Calculated properties

With r2SCAN meta-GGA, we obtain for the Cl1 Li1 (10$\bar{1}$0) surface (P6$_3$mc) (13.6 Å thin film) an ionization energy of 7.83 eV.
With r2SCAN meta-GGA, we obtain for the Al5 N6 Sc1 (0 1 0) surface (C2/m) (8.8 Å thin film) an ionization energy of 4.85 eV.
With rev-vdW-DF2, we obtain for the (100) surface of NaMgAs (P4/nmm) (10.9 Å film) an ionization energy of 4.38 eV.
Calculations on a free-standing 2D crystal of rhombohedral WS$_2$ (1-layer) with HSE06 hybrid DFT yield an ionization energy of 6.06 eV. Measurements on WS2 (R3m) find an ionisation energy of 5.74 eV (film, 1 layer).
Calculations on the Ca3 O4 Sr1 (11$\bar{2}$0) surface (R$\bar{3}$m) (3.4 Å thin film) with GGA-PBEsol yield an ionization energy of 3.67 eV.
With r2SCAN meta-GGA, we obtain for the tetragonal rutile SnO$_2$ (1 0 0) surface (9.5 Å thin film) an ionization energy of 8.46 eV. Experiment gives SnO2 (P42/mnm) an ionisation energy of 8.6 eV.
With DFT-LDA, we obtain for the (11-20) surface of Ca2PI (R-3m) (17.2 Å film) an ionization energy of 4.08 eV.
Calculations on the (11-20) surface of Al4PAs2Sb (P3m1) (10.2 Å film) with PBE0@PBE yield an ionization energy of 5.66 eV.